Simulation summary

Task: estimate the r²SCAN result for a sheet of TiBr2 (+2.4% uniaxial strain along a shortest lattice vector).
Answer: unit-cell parameter a 3.510 Å, unit cell dimension b 6.176 Å, mean nearest-neighbor separation 2.602 Å, vertical distance between the top and bottom atoms 3.762 Å, distance from bromine to the closest atom in its first coordination shell 2.575 Å and longest Br bond length in the first coordination shell 2.840 Å

Q: What does PBE0@PBE give for Cs2LiBiBr6 (Fm-3m) (+1% [111] uniaxial strain, lateral dimensions fixed)?
A: The calculated bandgap energy is 4.38 eV.

Q: What does PBE+U give for CsFeTiO4 (Imm2)?
A: The net magnetization is 0.00 Bohr magnetons per atom.

When Li2CoCl4 (Cmmm) is measured, the ordered moment is 2.19 μB (for Co, in a crystal that orders only below 7 K, at 3.5 K, by neutron diffraction, on a powder).
Task: estimate the LDA (VWN)+U result for Li2CoCl4 (Cmmm) (+1.5% uniaxial strain parallel to [010]).
Answer: maximum local spin moment 2.623 μB

Q: What does EAM (force field) give for TiCoAl2 (R3m) (remark: doubtful: it relaxed to a cell whose proportions differ from the given one's by over 8%)?
A: The lowest optical phonon frequency at Γ (imaginary shown as negative) is 93.76 1/cm.

Task: estimate the MACE-MPA-0 (machine-learned potential) result for CdInGaS4 (P222).
Answer: formation energy per atom -0.63 eV per atom

Task: estimate the MACE-MPA-0 (machine-learned potential) result for PtIr3GeSi3 (Pm).
Answer: mean atomic volume 15.0 Å³ per atom

Task: estimate the AM05 result for SrMg2N2 (P4mm) (-0.5% uniaxial strain along [100]).
Answer: calculated lowest direct band-gap energy E_dir 1.395 eV

Task: estimate the PBE+U result for Cr2S2O9 (Fdd2).
Answer: formation energy per atom -1.55 eV per atom

Task: estimate the r²SCAN result for Sc3CoC4 (Immm) (-3% [100] uniaxial strain, lateral dimensions fixed).
Answer: mean nearest-neighbor separation 1.858 Å, distance from scandium to the closest atom in its first coordination shell 2.332 Å and longest Sc bond length in the first coordination shell 2.356 Å

Q: What does r²SCAN give for Cd2Bi2O7 (C2/m)?
A: The mean atomic volume is 16.6 Å³ per atom.

Task: estimate the GGA-PBEsol result for aluminum(III) oxide (R3m) (under biaxial strain of -0.75% in the (0001) plane).
Answer: strain energy 1.846 meV atom⁻¹ and average in-plane normal stress (+ tensile, − compressive) -4.321 GPa

In the lab, LaScO3 (Pnma) at ambient pressure shows a band gap of 6.0 eV (onset of optical conductivity).
Q: What does GGA-PBEsol give for lanthanum scandium oxide (P3m1) (under 12 GPa)?
A: The calculated bandgap energy is 3.67 eV.

Q: What does GGA-PBE give for Al2TaNbO8 (C222) (under 3 GPa)?
A: The unit-cell parameter a is 5.393 Å, the unit cell dimension b is 9.474 Å, the lattice parameter c is 5.393 Å, the calculated density is 5.494 g cm⁻³, the mean nearest-neighbor separation is 1.933 Å and the average distance from the Al site to its 4 nearest neighbors is 1.928 Å.

Q: What does PET-OMAD-S (machine-learned potential) give for a sheet of SnSb2Se2Te2 (+3.2% uniaxial strain along a shortest lattice vector, other dimensions held)?
A: The strain energy is 3.593 meV atom⁻¹ and the uniaxial membrane stress (negative in compression) is 1.619 N/m.

Q: What does GGA-PBEsol give for Cs2LiAsBr6 (P4/mmm)?
A: The formation energy per atom is -1.33 eV per atom.

Task: estimate the GGA-PBEsol result for CoAg2Cu (P2/m) (under biaxial strain of -0.8% in the (010) plane) (remark: doubtful).
Answer: relative change in the (010) interplanar spacing 0.665 %

Q: What does PET-OMAD-S (machine-learned potential) give for 2H-CuInO2 (P63/mmc) (+3% uniaxial strain along [0001], other dimensions held)?
A: The lowest optical phonon frequency at Γ (imaginary shown as negative) is 39.84 1/cm.

Task: estimate the r²SCAN result for SnHgSeTe (Pmm2) (-3% uniaxial strain parallel to [001]).
Answer: longest Sn bond length in the first coordination shell 3.279 Å and mean ε_trans 0.669 %

In the lab, unstrained Mg2As2O7 (C2/m) shows a volume of 11.77 Å³/atom (diffraction).
Task: estimate the GGA-PBE result for thortveitite-type magnesium diarsenate (C2/m) (under biaxial strain of -2% in the (001) plane).
Answer: mean atomic volume 12.0 Å³ per atom

Task: estimate the PET-OMat-S (machine-learned potential) result for a 2D sheet of cadmium difluoride (+0.8% uniaxial strain along the shortest lattice vector).
Answer: strain energy 0.258 meV atom⁻¹ and uniaxial membrane stress (negative in compression) 0.288 N/m

Task: estimate the GGA-PBEsol result for Hf2WSiO8 (I-4m2).
Answer: calculated density 8.236 g cm⁻³, mean nearest-neighbor separation 1.817 Å, unit-cell parameter a 6.648 Å, lattice parameter c 6.358 Å and average distance from the W site to its 4 nearest neighbors 1.859 Å

Task: estimate the GGA-PBE result for Ba6Mg14NiCu8 (Fm-3m).
Answer: formation energy per atom -0.02 eV per atom

Task: estimate the r²SCAN result for GeTiO4 (P312) (under biaxial strain of -1% in the (0001) plane).
Answer: strain energy 0.570 meV atom⁻¹ and average in-plane normal stress (+ tensile, − compressive) -0.192 GPa